Relaxed structures from a DFT study of interstitial Ru in AlAs (F-43m)

They can include metastable forms and reference structures, such as a clean host or a free molecule. Learned potentials proposed many of the starting structures, and made any amorphous part.

A periodic cell (Al27As27Ru, charge +2), relaxed in DD-RSH-CAM with forces of up to 0.12 eV/Å left:
55
Lattice="-8.5181 0 8.5181 0 8.5181 8.5181 -8.5181 8.5181 0" pbc="T T T"
Al -8.508 8.514 0.013
Al -11.327 8.495 2.833
Al -5.69 8.517 2.831
Al -8.496 11.325 2.838
Al -5.661 2.83 2.859
Al -2.835 5.652 2.862
As -4.247 4.242 4.273
As -7.077 7.075 4.264
As -9.931 9.928 4.273
Al -5.659 5.652 5.686
Al -14.205 8.495 5.712
Al -8.508 8.49 5.657
Al -2.81 8.521 5.71
Al -11.351 11.347 5.687
Al -8.493 14.204 5.715
Al -11.269 5.744 5.771
Al -5.756 11.249 5.783
As -7.081 4.235 7.101
As -4.237 7.077 7.1
As -12.766 9.928 7.107
As -9.929 12.766 7.109
As -9.877 7.12 7.163
As -7.137 9.86 7.163
Al -8.505 5.613 8.533
Al -11.383 8.491 8.531
Al -5.628 8.492 8.533
Al -14.2 11.325 8.541
Al -2.816 11.326 8.52
Al -8.506 11.364 8.533
Al -11.323 14.204 8.544
Al -5.694 14.207 8.517
As -7.134 7.123 9.903
As -15.613 9.926 9.943
As -9.876 9.86 9.901
As -9.919 15.62 9.94
As -9.936 4.236 9.959
As -12.775 7.075 9.962
As -4.247 9.93 9.957
As -12.748 12.75 10.015
As -7.083 12.768 9.955
Al -5.744 5.742 11.293
Al -11.257 11.248 11.281
Al -8.522 14.207 11.345
Al -8.505 8.492 11.409
As -9.938 7.077 12.801
As -7.082 9.93 12.791
As -12.77 9.994 12.787
As -15.539 12.751 12.808
Ru -12.769 12.784 12.787
As -9.994 12.758 12.773
As -12.764 15.548 12.792
Al -8.52 11.326 14.222
As -9.921 9.925 15.636
As -12.784 12.757 15.565
As -15.617 15.621 15.638

A periodic cell (Al27As27Ru, charge +1, net moment 1 μB), relaxed in DD-RSH-CAM:
55
Lattice="-8.5181 0 8.5181 0 8.5181 8.5181 -8.5181 8.5181 0" pbc="T T T"
Al -8.508 8.51 0.013
Al -2.811 0.058 2.837
Al -5.676 2.845 2.85
Al -5.685 8.435 2.836
Al -2.82 5.638 2.851
As -4.248 4.242 4.273
As -7.11 7.041 4.269
As -9.898 9.968 4.274
Al -5.684 0.057 5.708
Al -5.676 5.638 5.695
Al -11.333 5.784 5.716
Al -2.81 8.433 5.709
Al -8.511 8.493 5.663
Al -5.693 11.206 5.73
Al -11.338 11.362 5.696
As -7.095 4.221 7.112
As -4.249 7.041 7.129
As -9.898 7.112 7.143
As -7.119 9.871 7.146
As -12.763 9.967 7.133
As -9.913 12.777 7.118
Al -8.507 5.63 8.531
Al -11.378 8.494 8.528
Al -5.635 8.495 8.537
Al -8.505 11.35 8.533
Al -14.199 11.344 8.574
Al -11.324 14.185 8.57
As -12.765 7.041 9.934
As -7.117 7.113 9.92
As -9.895 9.871 9.918
As -4.251 9.97 9.931
As -7.099 12.78 9.946
As -9.919 4.221 9.951
As -15.593 9.896 9.959
As -12.746 12.756 10.022
As -9.939 15.642 9.955
Al -5.684 5.781 11.346
Al -11.321 11.207 11.334
Al -8.559 14.189 11.348
Al -8.502 8.495 11.401
Al -16.969 11.344 11.361
As -9.902 7.041 12.794
As -12.766 9.826 12.791
As -7.115 9.969 12.791
As -15.516 12.754 12.814
Ru -12.769 12.781 12.787
As -10.019 12.759 12.767
As -12.768 15.706 12.788
Al -8.564 11.347 14.219
Al -16.973 14.186 14.233
As -9.94 9.898 15.62
As -12.786 12.758 15.557
As -15.596 15.643 15.624
Al -11.334 11.345 17.007
Al -14.208 14.187 17.009

A periodic cell (Al27As27Ru, net moment 2 μB), relaxed in DD-RSH-CAM:
55
Lattice="-8.5181 0 8.5181 0 8.5181 8.5181 -8.5181 8.5181 0" pbc="T T T"
Al -0.001 0.002 0.001
Al -2.841 5.673 2.844
Al -11.354 8.512 2.84
Al -5.682 8.52 2.839
Al -8.511 11.351 2.843
As -4.259 4.255 4.261
As -7.095 7.093 4.252
As -9.94 9.94 4.256
Al -11.324 5.714 5.716
Al -5.677 5.673 5.679
Al -8.518 8.51 5.663
Al -2.837 8.519 5.683
Al -5.715 11.318 5.719
Al -11.355 11.354 5.683
Al -8.511 14.196 5.687
As -7.093 4.247 7.094
As -9.914 7.115 7.125
As -4.25 7.093 7.097
As -12.783 9.94 7.098
As -7.118 9.911 7.122
As -9.937 12.782 7.101
Al -8.517 5.649 8.521
Al -11.376 8.51 8.521
Al -5.659 8.51 8.522
Al -14.196 11.351 8.525
Al -8.517 11.366 8.522
Al -2.84 11.352 8.516
Al -11.35 14.196 8.526
Al -5.685 14.197 8.514
As -9.943 4.247 9.947
As -12.787 7.093 9.944
As -7.121 7.115 9.917
As -15.618 9.938 9.938
As -9.917 9.911 9.921
As -4.252 9.941 9.944
As -12.778 12.783 9.923
As -7.099 12.784 9.941
As -9.936 15.623 9.936
Al -5.712 5.713 11.326
Al -11.321 11.317 11.322
Al -8.517 8.51 11.379
Al -5.68 11.355 11.358
Al -8.527 14.197 11.354
As -9.941 7.093 12.789
As -12.778 9.924 12.779
As -7.096 9.941 12.786
As -15.63 12.782 12.779
Ru -12.779 12.795 12.777
As -9.925 12.782 12.779
As -12.778 15.636 12.779
Al -8.525 11.352 14.198
Al -14.199 17.03 14.202
As -9.939 9.939 15.619
As -12.778 12.783 15.634
As -15.619 15.623 15.621

A periodic cell (Al27As27Ru, charge -1, net moment 1 μB), relaxed in DD-RSH-CAM with forces of up to 0.13 eV/Å left:
55
Lattice="-8.5181 0 8.5181 0 8.5181 8.5181 -8.5181 8.5181 0" pbc="T T T"
Al -2.709 0.103 2.71
Al -5.668 8.508 2.846
As -4.248 4.239 4.252
As -7.094 7.08 4.254
As -9.883 9.961 4.255
Al -5.67 5.656 5.675
Al -8.517 8.487 5.69
Al -2.844 8.509 5.667
Al -11.369 11.311 5.682
Al -8.546 14.179 5.703
As -9.97 7.044 7.049
As -7.093 4.244 7.096
As -4.248 7.081 7.097
As -12.796 9.867 7.073
As -7.088 9.92 7.093
As -9.962 12.737 7.113
Al -8.507 0.026 8.506
Al -11.316 2.838 8.504
Al -8.496 5.702 8.505
Al -11.343 8.483 8.493
Al -5.687 8.482 8.523
Al -14.158 11.341 8.498
Al -8.516 11.321 8.522
Al -11.365 14.163 8.532
Al -5.703 14.188 8.536
As -9.92 4.272 9.917
As -12.778 7.096 9.932
As -15.585 9.938 9.924
As -9.924 9.891 9.935
As -4.254 9.96 9.886
As -9.888 15.595 9.892
As -7.043 7.041 9.984
As -7.106 12.741 9.96
As -12.782 12.764 9.969
Al -8.505 2.838 11.31
Al -11.355 5.67 11.349
Al -11.333 11.337 11.345
Al -8.485 8.482 11.356
Al -5.679 11.314 11.372
Al -8.525 14.163 11.368
Al -14.096 14.195 11.495
As -12.607 15.808 12.604
As -9.938 7.091 12.775
As -12.774 9.949 12.772
As -7.06 9.866 12.805
As -15.71 12.742 12.798
As -9.96 12.77 12.792
Ru -14.037 14.227 14.056
Al -11.482 14.21 14.102
Al -8.492 11.338 14.162
Al -14.189 11.38 14.182
Al -14.146 16.866 14.163
As -9.927 9.94 15.588
As -12.808 12.739 15.704
As -15.676 15.603 15.663

A periodic cell (Al27As27Ru, charge -2), relaxed in DD-RSH-CAM:
55
Lattice="-8.5181 0 8.5181 0 8.5181 8.5181 -8.5181 8.5181 0" pbc="T T T"
Al -0.014 0.001 0.015
Al -2.793 2.776 0.024
Al -11.31 8.516 2.802
Al -8.535 11.288 2.802
As -4.239 4.245 4.242
As -7.084 7.091 4.249
As -9.926 9.912 4.266
Al -5.665 5.66 5.671
Al -8.5 8.501 5.704
Al -11.337 11.344 5.691
As -7.095 4.248 7.099
As -9.965 7.06 7.057
As -4.248 7.096 7.092
As -12.772 9.908 7.085
As -7.058 9.972 7.056
As -9.888 12.782 7.08
Al -8.516 5.692 8.518
Al -11.344 8.487 8.507
Al -5.701 8.51 8.506
Al -14.164 11.348 8.518
Al -8.498 11.333 8.505
Al -11.351 14.158 8.505
As -9.922 4.235 9.931
As -12.79 7.064 9.898
As -15.591 9.913 9.925
As -9.924 9.916 9.929
As -4.253 9.912 9.932
As -7.075 12.783 9.896
As -9.922 15.577 9.925
As -7.056 7.062 9.962
As -12.777 12.785 9.965
Al -11.334 5.686 11.342
Al -5.685 11.341 11.341
Al -14.151 8.506 11.353
Al -8.5 8.488 11.35
Al -11.349 11.337 11.351
Al -8.502 14.155 11.355
Al -14.167 14.171 11.491
As -15.722 12.724 12.655
As -12.72 15.732 12.703
As -9.894 7.068 12.797
As -7.081 9.91 12.78
As -12.795 9.973 12.794
As -9.969 12.788 12.78
Al -11.354 8.509 14.156
Al -8.517 11.351 14.167
Al -14.185 11.524 14.181
Ru -14.159 14.099 14.172
Al -16.892 14.174 14.201
Al -11.501 14.173 14.17
Al -14.184 16.947 14.191
As -9.923 9.916 15.593
As -12.664 12.707 15.72
As -15.658 15.708 15.661
Al -14.193 14.171 16.894

A periodic cell (Al27As27Ru, charge +4, net moment 2 μB), relaxed in DD-RSH-CAM with forces of up to 0.13 eV/Å left:
55
Lattice="-8.5181 0 8.5181 0 8.5181 8.5181 -8.5181 8.5181 0" pbc="T T T"
Al -0.122 0.146 0.097
Al -2.779 2.821 0.074
Al -5.664 5.662 0.165
Al -2.742 0.146 2.723
Al -0.091 2.781 2.748
Al -5.673 2.846 2.883
Al -8.485 5.676 2.876
Al -2.861 5.67 2.875
Al -5.677 8.489 2.874
As -4.269 4.262 4.274
As -7.086 7.086 4.273
As -9.925 9.943 4.324
Al -5.688 0.079 5.675
Al -8.484 2.847 5.687
Al -2.876 2.854 5.679
Al -11.199 5.662 5.699
Al -5.68 5.672 5.684
Al -0.156 5.689 5.667
Al -8.485 8.486 5.686
Al -2.875 8.506 5.684
Al -5.667 11.235 5.695
As -7.092 4.26 7.092
As -9.915 7.116 7.13
As -4.271 7.093 7.088
As -12.766 9.913 7.115
As -7.121 9.927 7.117
As -9.955 12.747 7.125
Al -5.684 2.853 8.484
Al -8.489 5.672 8.499
Al -2.874 5.685 8.488
Al -11.347 8.514 8.534
Al -5.676 8.503 8.486
Al -8.522 11.345 8.53
As -9.936 4.315 9.943
As -7.125 7.136 9.914
As -9.945 9.94 9.932
As -4.311 9.958 9.919
As -12.758 12.745 9.925
As -9.937 15.557 9.942
As -12.75 7.114 9.967
As -15.561 9.941 9.951
As -7.117 12.734 9.97
Al -5.695 5.691 11.199
Al -8.541 8.527 11.341
Al -11.35 11.344 11.354
As -12.677 15.548 12.731
As -9.965 7.133 12.758
As -12.765 9.929 12.757
As -7.118 9.914 12.762
As -15.601 12.748 12.8
As -9.911 12.736 12.757
Ru -14.236 14.323 14.16
As -9.966 9.964 15.569
As -12.793 12.761 15.6
As -15.666 15.548 15.724

A periodic cell (Al27As27Ru, charge +4, net moment 4 μB), relaxed in DD-RSH-CAM with forces of up to 0.11 eV/Å left:
55
Lattice="-8.5181 0 8.5181 0 8.5181 8.5181 -8.5181 8.5181 0" pbc="T T T"
Al -0.093 0.112 0.091
Al -2.77 2.78 0.076
Al -5.674 5.678 0.136
Al -2.753 0.112 2.751
Al -0.076 2.786 2.768
Al -5.676 2.865 2.859
Al -8.495 5.684 2.868
Al -2.863 5.672 2.863
Al -5.688 8.499 2.865
As -4.265 4.252 4.271
As -7.087 7.082 4.274
As -9.93 9.938 4.302
Al -5.68 0.148 5.681
Al -8.504 2.863 5.681
Al -2.856 2.86 5.683
Al -11.227 5.679 5.687
Al -5.679 5.668 5.685
Al -0.131 5.686 5.683
Al -8.496 8.496 5.675
Al -2.864 8.499 5.686
Al -5.679 11.226 5.685
As -7.095 4.249 7.097
As -9.921 7.116 7.123
As -4.269 7.084 7.089
As -12.753 9.935 7.128
As -7.121 9.917 7.123
As -9.947 12.751 7.123
Al -5.679 2.86 8.505
Al -8.498 5.674 8.498
Al -2.866 5.684 8.496
Al -11.344 8.518 8.538
Al -5.674 8.496 8.497
Al -8.527 11.346 8.531
As -9.942 4.294 9.935
As -7.123 7.115 9.919
As -15.581 9.941 9.949
As -9.932 9.927 9.945
As -4.303 9.94 9.929
As -12.758 12.751 9.934
As -9.94 15.561 9.94
As -12.759 7.115 9.961
As -7.123 12.752 9.951
Al -5.68 5.688 11.229
Al -8.528 8.516 11.354
Al -11.349 11.344 11.351
As -12.739 15.632 12.743
As -9.961 7.111 12.758
As -12.759 9.919 12.759
As -7.123 9.946 12.754
As -15.632 12.73 12.765
As -9.932 12.752 12.756
Ru -14.205 14.234 14.193
As -9.951 9.942 15.577
As -12.768 12.74 15.629
As -15.654 15.632 15.658

A periodic cell (Al27As27Ru, charge +3, net moment 3 μB), relaxed in DD-RSH-CAM:
55
Lattice="-8.5181 0 8.5181 0 8.5181 8.5181 -8.5181 8.5181 0" pbc="T T T"
Al -2.814 2.839 0.031
Al -0.102 0.172 0.101
Al -5.673 5.65 0.098
Al -2.74 0.173 2.74
Al -5.677 2.855 2.859
Al -8.5 5.678 2.865
Al -2.858 5.666 2.855
Al -5.681 8.476 2.853
As -4.266 4.257 4.267
As -7.092 7.081 4.27
As -9.902 9.966 4.309
Al -5.682 0.132 5.683
Al -8.503 2.856 5.684
Al -2.856 2.86 5.679
Al -11.265 5.652 5.69
Al -5.68 5.665 5.683
Al -0.093 5.663 5.68
Al -8.509 8.475 5.682
Al -2.85 8.473 5.683
Al -5.673 11.177 5.69
As -7.096 4.256 7.095
As -9.938 7.093 7.115
As -4.265 7.078 7.095
As -12.757 9.934 7.124
As -7.125 9.879 7.131
As -9.943 12.745 7.128
Al -5.683 2.86 8.505
Al -8.506 5.666 8.505
Al -2.856 5.679 8.504
Al -11.351 8.501 8.532
Al -5.677 8.473 8.512
Al -8.519 11.325 8.529
As -9.947 4.289 9.933
As -12.767 7.092 9.944
As -7.114 7.09 9.937
As -9.939 9.918 9.941
As -4.306 9.963 9.904
As -12.753 12.746 9.935
As -9.937 15.586 9.942
As -15.573 9.965 9.976
As -7.125 12.747 9.954
Al -8.558 2.846 11.319
Al -5.681 5.663 11.269
Al -8.529 8.5 11.351
Al -11.354 11.325 11.36
As -12.657 15.63 12.677
As -9.943 7.089 12.765
As -12.751 9.88 12.755
As -7.122 9.933 12.756
As -15.563 12.706 12.837
As -9.929 12.747 12.755
Ru -14.228 14.505 14.165
As -9.976 9.964 15.572
As -12.835 12.734 15.563
As -15.72 15.627 15.741
